Calculated properties

Pd5Ni2 intermetallic (I4/mmm), (100) surface, 6.7 Å thick film by LDA -> electron work function 4.98 eV
chromium zirconium sulfide Cr2ZrS4 (C2/m), (001) surface, 16.2 Å thick film by LDA -> electron work function 4.61 eV
Ba2Au6AgZn intermetallic (C2/m), (010) surface, 10.3 Å thick film by LDA -> electron work function 4.13 eV
Ag4CuIn3 intermetallic (P3m1), (11-20) surface, 4.6 Å thick film by LDA -> electron work function 4.47 eV
MnNiCu2 intermetallic (I-4m2), (100) surface, 7.2 Å thick film by PBEsol -> electron work function 4.49 eV
HfPd4Al3 intermetallic (R-3m), (11-20) surface, 4.4 Å thick film by PBEsol -> electron work function 4.57 eV
CaMgPd (Pnma), (100) surface, 14.5 Å film by r2SCAN+SOC -> electron work function 3.74 eV
titanium germanide Ti3Ge (Cmcm), (110) surface, 10.0 Å thick film by WC -> electron work function 3.50 eV
ScPdGa intermetallic, (001)-oriented slab, thickness ≈ 8 Å by HSE06 -> electron work function 4.30 eV
manganese nitride Mn3N, (11-20)-oriented slab, ~8 Å thick, outermost Mn replaced by Fe by r²SCAN (remark: doubtful) -> electron work function 4.10 eV
ordered W0.5Mo0.5 (Amm2), (010) surface, 6.7 Å thick film by AM05 -> electron work function 4.53 eV
Mg3ZnIn (C2/m), (100) surface, 10.0 Å film by HSE06 (remark: doubtful) -> electron work function 3.51 eV
Fe2PtNi intermetallic (I-4m2), (100) surface, 5.5 Å thick film by HSE06 -> electron work function 4.34 eV
Sr3CaZn2 (P4/mmm), (110) surface, 10.9 Å film by vdW-DF3-opt1 -> electron work function 2.89 eV
CaNi4Sn6 intermetallic (I-42m), (001) surface, 14.0 Å thick film by r²SCAN -> electron work function 4.42 eV
TiTe2 (titanium(IV) telluride) (P63mc), two-dimensional crystal, thickness 1 layer by r2SCAN+D3(BJ)-ATM+SOC -> electron work function 4.91 eV; vs measured: TiTe2 (1T-CdI2 type, P-3m1): work function 5.5 eV ((001) face, very-low-energy electron diffraction)